Computed values

CdO (Fm-3m), +0.8% biaxial strain in the (001) plane by optB88-vdW -> electronic DOS in a window of about ±0.2 eV centered on the Fermi energy 0.216 states/eV per atom, Fermi-surface average of v_F 2.155 10⁵ m/s
hafnium titanium nickel silicide (Hf₂TiNiSi₄) (Pmm2) by DFT (PBEsol) -> formation energy -0.52 eV/atom
Ba₃Mg₂O₁₄Si₄Sr (Cm), +2% axial strain in the [010] direction by hybrid DFT (HSE06) -> distance from barium to the furthest atom in its first coordination sphere 2.961 Å, average lateral strain -0.536 %
C₉H₉ClN₂O₂ (P-1), under biaxial strain of +0.8% in the (001) plane by HSE06+D3(BJ) -> theoretical VBM–CBM gap 3.48 eV
CaZnCdSeO6 (R3), on the lattice of CaZnCdTeO6 by DFT (r2SCAN) -> reflectance R at λ = 589 nm 13.74 %, n at 589 nm 2.178, extinction coefficient at 589 nm 0.009, n at 193 nm 2.249, extinction coefficient at 193 nm 0.400
calcium titanium chloride (CaTiCl₅) (C2/c) by DFT (PBEsol) -> maximum local spin moment 0.820 μ_B
Ti6NiPt (Pm-3) by DFT (r2SCAN) -> formation energy -0.43 eV/atom
strontium aluminate (SrAl₂O₄) (P2₁), under biaxial strain of -1% in the (100) plane by rigid-ion Morse (force field) -> energy difference ΔE with respect to the unstrained lattice 0.846 meV per atom, mean in-plane normal stress in the tension-positive convention -1.062 GPa
intermetallic Ta₅VCr₂ (I4/mmm), (110) in-plane biaxial strain of +4.5%, no out-of-plane cell relaxation by HSEsol -> theoretical VBM–CBM gap 0.00 eV
intermetallic Ru₂CuAl (P4/mmm) by DFT (r2SCAN) -> formation energy -0.16 eV/atom
AsCrS₄ (C2/m), starting from C2/m structure 1 by PBEsol+SOC (remark: doubtful: the gap is so narrow that the bands may be crossed or inverted) -> theoretical VBM–CBM gap 0.14 eV
intermetallic Cu₄ZnPb (P-1) by DFT (r2SCAN) -> electronic DOS in a window of about ±0.2 eV centered on the Fermi energy 0.274 states/eV per atom
Be2Ag4SiGeSe8 (Amm2) by PET-MAD-S 1.6 (machine-learned potential) -> G_H 21.75 GPa, VRH Young's modulus 57.76 GPa, Poisson's ratio (Voigt–Reuss–Hill average) 0.328, longitudinal acoustic velocity (polycrystalline average) 3.965 km s⁻¹, shear sound speed (polycrystalline) 2.006 km s⁻¹, elastic-constant Debye temperature T_D 236.5 K
gold tantalum niobium antimonide (AuTaNbSb₃) (I2₁2₁2₁) by DFT (PBEsol) -> V/N 20.4 Å3/atom
intermetallic TiNb₄ (I4/m), 1.5 GPa by DFT (PBEsol) -> theoretical VBM–CBM gap 0.00 eV
hexagonal molybdenum phosphide, under biaxial strain of +2% in the (11-20) plane by hybrid DFT (HSE06) -> theoretical VBM–CBM gap 0.00 eV [experimental value: unstrained MoP (P-6m2): band gap 0 eV (a metal, no gap)]
carbon dioxide (CO₂) (P4₂/mnm) by MACE-MPA-0+D3(BJ) (machine-learned potential) (remark: doubtful: it relaxed to a cell whose proportions differ from the given one's by over 8%) -> G_H 2.69 GPa, VRH Young's modulus 7.21 GPa, C11 13.28 GPa, C12 6.42 GPa, C13 5.23 GPa, C33 9.53 GPa [experimental value: CO2 (solid, Pa-3): Young's modulus 13.12 GPa (80 K)]
intermetallic Ag₂CuIn₂ (C2/m), (010) in-plane biaxial strain of +3%, no out-of-plane cell relaxation by DFT (r2SCAN) -> electronic DOS in a window of about ±0.2 eV centered on the Fermi energy 0.301 states/eV per atom, energy difference ΔE with respect to the unstrained lattice 15.94 meV per atom, mean in-plane normal stress in the tension-positive convention 4.269 GPa
TaMnNi5Rh (Pmmm), +1.6% uniaxial strain along [010] by PET-OMat-S (machine-learned potential) -> energy difference ΔE with respect to the unstrained lattice 2.383 meV per atom, uniaxial stress (+ tensile, − compressive) 3.748 GPa
BaILaO₆ (P312), with the lattice vectors of BaLuO₆I by DFT (PBEsol) -> directionally averaged hole effective mass (harmonic mean) 1.397 mₑ
Bi₃Sb₂Se (Immm) by DFT (r2SCAN) -> electronic DOS in a window of about ±0.2 eV centered on the Fermi energy 0.574 states/eV per atom, G_H 15.11 GPa, VRH Young's modulus 41.65 GPa, Poisson's ratio (Voigt–Reuss–Hill average) 0.379, longitudinal acoustic velocity (polycrystalline average) 3.015 km s⁻¹, shear sound speed (polycrystalline) 1.333 km s⁻¹
cadmium lead tin sulfide (Cd₂Pb₃Sn₃S₈) (Pmm2), +1% axial strain in the [100] direction by hybrid DFT (HSE06) -> theoretical minimum direct band gap 0.218 eV
intermetallic CoPb₂ (C2/m) by PET-OMat-S (machine-learned potential) -> formation energy 0.30 eV/atom
BiFS (P6₃mc) by rSCAN (remark: doubtful: it includes the strain energy of another functional's geometry) -> relative energy vs. the Pnma polymorph 47.17 meV per atom
rubidium chloride (RbCl₂) (I4/mmm), under biaxial strain of +3% in the (110) plane by PET-MAD-S 1.6 (machine-learned potential) -> V/N 37.5 Å3/atom
Cr₂SSe₂ (R-3m) by r2SCAN+rVV10 (remark: doubtful: it includes the strain energy of another functional's geometry) -> formation energy -0.87 eV/atom
intermetallic RuPt (P4/mmm), shear strain of +2.25% between the [001] and [100] directions by LDA (VWN) -> electronic DOS in a window of about ±0.2 eV centered on the Fermi energy 1.387 states/eV per atom, Fermi-surface average of v_F 4.692 10⁵ m/s
zinc pyrophosphate (Zn₂P₂O₇) (P2₁/c) by hybrid DFT (HSE06) -> theoretical VBM–CBM gap 5.97 eV
vanadium phosphide (VP) (I4₁md) by PBEsol+DMFT -> maximum long-time d-shell magnetic moment in the paramagnetic phase 0.108 μ_B, highest instantaneous on-site magnetic moment of the d electrons 1.833 μ_B, quasiparticle mass enhancement 1/Z 1.200
BrF₂I₃Rb₂ (I4mm) by DFT (PBEsol) -> lowest ω_opt(Γ) (< 0 if imaginary) 29.92 cm^-1
C₄H₉P₇ (P2₁/m) by rVV10 -> formation energy 0.17 eV/atom
lanthanum copper oxide (La₂Cu₂O₅) (Pbam) by DFT (r2SCAN) -> unit-cell parameter a 5.442 Å, b 10.49 Å, c lattice constant 3.897 Å, mass density 7.242 g/cm³, mean NN distance 2.037 Å [experimental value: a = 5.549, b = 10.477, c = 3.88 Å (diffraction, on the paper's own axes)]